{"compound": "Ge3P4", "space_group": "P6_3/m, no. 176", "method": "DFT-r2SCAN", "volume per atom [Å^3/atom]": 23.6}
{"compound": "Sn3Pb5", "space_group": "P-43m, no. 215", "method": "DFT-HSE06", "N(E) within ~0.4 eV of EF [states/eV per atom]": 0.151, "VRH shear modulus G [GPa]": 16.59, "E_VRH [GPa]": 42.68, "frequency of the highest optical mode at Γ in the computed cell [cm-1]": 145.6, "alloy formation energy referenced to the Fd-3m phases of tin and lead [meV per atom]": 32.89, "νH": 0.286}
{"compound": "Zr2PdSb3", "space_group": "P-4m2, no. 115", "system": "-1.5% isotropic strain within the (001) plane", "method": "DFT-HSE06", "remark": "without LO-TO splitting", "ω_max(Γ) [cm-1]": 204}
{"compound": "potassium phosphide", "space_group": "P6_3/mmc, no. 194", "system": "+2.4% isotropic strain within the (0001) plane", "method": "DFT-r2SCAN", "volume per atom [Å^3/atom]": 36.5}
{"compound": "Pb4Se2STe", "space_group": "Cm, no. 8", "method": "DFT-HSE06", "calculated band gap [eV]": 0.95}
{"compound": "GdYBi", "space_group": "I4/mmm, no. 139", "method": "DFT-PBEsol", "magnetic moment per atom [μB/atom]": 2.56}
{"compound": "Al3B2As5", "space_group": "R3m, no. 160", "system": "-2.4% isotropic strain within the (10-10) plane", "method": "PET-OMat-S (machine-learned potential)", "lowest q = 0 optical phonon frequency ν_opt (minus sign if imaginary) [cm-1]": 46.34}
{"compound": "Ta4ZnPd5", "space_group": "Cmmm", "method": "r2SCAN+rVV10", "N(E) within ~0.2 eV of EF [states/eV per atom]": 0.742}
{"compound": "B5N3PAs", "space_group": "Imm2, no. 44", "method": "PET-OMat-S (machine-learned potential)", "E_f [eV/atom]": -0.31}
{"compound": "cesium hexabromotungstate(V)", "space_group": "R-3m, no. 166", "method": "DFT-PBEsol", "N(E) within ~0.2 eV of EF [states/eV per atom]": 1.200}
{"compound": "Hf2GaN", "space_group": "R3m, no. 160", "method": "DFT-PBEsol", "c13 [GPa]": 105.3, "c33 [GPa]": 280.3, "c44 [GPa]": 112.2, "isotropically averaged Drude plasma energy [eV]": 4.217, "intraband plasma energy for polarisation parallel to the basal plane [eV]": 4.631, "unscreened plasma frequency along c [eV]": 3.233}
{"compound": "anti-CdI2-type dititanium oxide", "space_group": "P-3m1, no. 164", "system": "[11-20], [1-100] shear strain component = +3%", "method": "DFT-r2SCAN", "lowest q = 0 optical phonon frequency ν_opt (minus sign if imaginary) [cm-1]": 163.0}
{"compound": "TiF2", "space_group": "R3m", "method": "optB88-vdW", "volume per atom [Å^3/atom]": 11.6, "measured": "TiF2 (Fm-3m): volume = 11.42 Å³/atom (diffraction)"}
{"compound": "L12 PtNi3", "space_group": "Pm-3m, no. 221", "system": "ε_biax = +2% in the (110) plane, all other strains zero", "method": "WC", "N(E) within ~0.2 eV of EF [states/eV per atom]": 1.682, "average electron speed at the Fermi level [10⁵ m/s]": 2.463, "near-EF spin polarization [%]": -66.27, "largest on-site spin moment [μB]": 0.732}
{"compound": "Ag2TlGaSSe3", "space_group": "P1", "method": "DFT-HSE06", "calculated band gap [eV]": 0.82}
{"compound": "Mg2Y3Sc", "space_group": "P4/mmm, no. 123", "system": "under uniaxial strain of +1.5% in the [100] direction", "method": "DFT-PBEsol", "calculated band gap [eV]": 0.00}
{"compound": "Au2HgPbTe4", "space_group": "I-42m, no. 121", "method": "MACE-MPA-0 (machine-learned potential)", "remark": "without LO-TO splitting", "ω_max(Γ) [cm-1]": 125}
{"compound": "orthorhombic tin monoselenide", "space_group": "Pnma, no. 62", "method": "r2SCAN+rVV10", "distance from Se to its farthest first-shell neighbor [angstrom]": 2.772}
{"compound": "Ge2Si", "space_group": "P3m1, no. 156", "system": "-0.75% isotropic strain within the (0001) plane", "method": "GW (G0W0@HSE06)", "calculated band gap [eV]": 1.05}
{"compound": "ZrNiGe", "space_group": "P-62m, no. 189", "method": "DFT-PBEsol", "remark": "without LO-TO splitting", "ω_max(Γ) [cm-1]": 288}
{"compound": "Ru4NiAu", "space_group": "P4/mmm, no. 123", "method": "GAM", "E_f [eV/atom]": 0.24}
{"compound": "SnSi3Ge6", "space_group": "Cm", "method": "GFN1-xTB (tight binding)", "remark": "without LO-TO splitting", "ω_max(Γ) [cm-1]": 348}
{"compound": "NaMoAl2F6", "space_group": "Fm-3m, no. 225", "system": "constrained to the NaMoTl2F6 lattice", "method": "HISS", "magnetic moment per atom [μB/atom]": 0.30}
{"compound": "WRuN", "space_group": "C2/m, no. 12", "method": "v2-sregTM", "N(E) within ~0.2 eV of EF [states/eV per atom]": 0.572}